First-principles data

[r²SCAN] YIn2P3O12 in No. 74: volume = 11.3 Å³ per atom
[r²SCAN] In4AuNa in No. 63: volume = 24.5 Å³ per atom
[r²SCAN+rVV10] ThPd2La4Te8 in No. 4: volume = 31.2 Å³ per atom
[r²SCAN] Ga15V48BC15O in No. 1: volume = 11.8 Å³ per atom
[r²SCANh] Al23Y11Ge2N36 in No. 1: volume = 12.3 Å³ per atom
[r²SCAN+rVV10] skutterudite CoAs3: volume = 17.1 Å³ per atom [lab value: volume = 17.20 Å³/atom (diffraction)]
[r²SCAN] Mg5PdCd4Si10P20 in I-4: volume = 20.8 Å³ per atom
[r²SCAN] NiZrP2 in No. 129: volume = 14.5 Å³ per atom
[r²SCAN] A15 Mo3Si in No. 223: volume = 14.6 Å³ per atom [lab value: volume = 14.61 Å³/atom (diffraction)]
[r²SCAN+rVV10] HgAgHf4 in No. 123: volume = 20.7 Å³ per atom
[r²SCAN] La2AlRhO6 in R-3: volume = 11.7 Å³ per atom
[r²SCAN] PbGe12Si11O48 in No. 1: volume = 13.2 Å³ per atom
[PBEsol] Ti9Bi4O18 in No. 2: volume = 15.9 Å³ per atom
[r²SCAN] orthorhombic KSCN: volume = 20.9 Å³ per atom [lab value: volume = 20.93 Å³/atom (diffraction)]
[r²SCAN] Ti2SnO6 in P42/mnm: volume = 11.0 Å³ per atom
[r²SCAN+rVV10] Sc8Rb9O16 in No. 187: volume = 15.3 Å³ per atom